Calculated properties

LaAg2Al3 (P6/mmm) / PBEsol / density of electronic states g(E) within roughly 0.2 eV on either side of the Fermi level: 0.296 states/eV per atom / VRH shear modulus G: 51.05 GPa / isotropic Young's modulus in the Voigt–Reuss–Hill (VRH) scheme: 129.2 GPa / c<sub>11</sub>: 148.9 GPa / c<sub>12</sub>: 63.71 GPa / c<sub>13</sub>: 56.39 GPa
tetragonal As1 Gd1 O4 (I4<sub>1</sub>/amd), strained +2.25% in shear between [110] and [001] / r2SCAN / minimum optical phonon frequency ω<sub>min</sub> at the Γ point (imaginary modes negative): 88.06 cm^-1
tetragonal Ca1 Cu1 La2 (P4/mmm) / PBEsol (remark: without LO-TO splitting) / highest-frequency Γ mode without LO–TO splitting: 128 cm^-1
alpha-quartz GeO<sub>2</sub> / r2SCAN-L / volume per atom: 13.5 Å^3/atom [experiment: volume = 13.53 Å³/atom (diffraction)]
trigonal Ge1 S5 Se1 Sn2 (P3m1) / r2SCAN+D3(BJ) / volume per atom: 22.5 Å^3/atom
orthorhombic K2 Li1 Na1 Se4 Zn2 (C222) / LDA / formation energy from the elements: -0.99 eV/atom
CsCl-type MgSc / LDA / volume per atom: 21.6 Å^3/atom
rhombohedral Hf3 S2 Se1 Te3 (R3) / LDA (remark: doubtful: it includes the strain energy of another functional's geometry) / formation energy from the elements: -1.17 eV/atom
Cu2InAlS4 (I-42m), -4.5% uniaxial strain along [001], other dimensions held / r2SCAN+D3(BJ)-ATM / ΔE vs. the undeformed cell: 13.88 meV/atom / σ (uniaxial, tension positive): -5.201 GPa
cubic Bi1 O6 Ra2 Sc1 (Fm-3m) / LDA (remark: doubtful) / effective mass of electrons: 0.52 m₀
monoclinic As1 P2 Sb1 (Cm) / SCAN+rVV10 / density of electronic states g(E) within roughly 0.4 eV on either side of the Fermi level: 0.133 states/eV per atom
orthorhombic B1 Pd1 Pt2 (Imma) / rev-vdW-DF2 (remark: doubtful: it includes the strain energy of another functional's geometry) / formation energy from the elements: -0.17 eV/atom
tetragonal Hf1 Mo1 Sn1 (I4/mmm) / PBEsol / volume per atom: 19.7 Å^3/atom
orthorhombic Ag1 In1 Zr2 (Cmmm) / r2SCAN / volume per atom: 20.9 Å^3/atom
wurtzite-derived Zn<sub>2</sub>PN<sub>3</sub>, ε = +2% along [100], all other strain components zero / r2SCAN / static relative permittivity: 10.9
tetragonal Ge1 N2 Zn1 (I-42d), biaxially strained by -0.5% in the (001) plane / N12 / volume per atom: 11.2 Å^3/atom [experiment: unstrained Ge1 N2 Zn1 (Pna21): volume = 11.40 Å³/atom (diffraction)]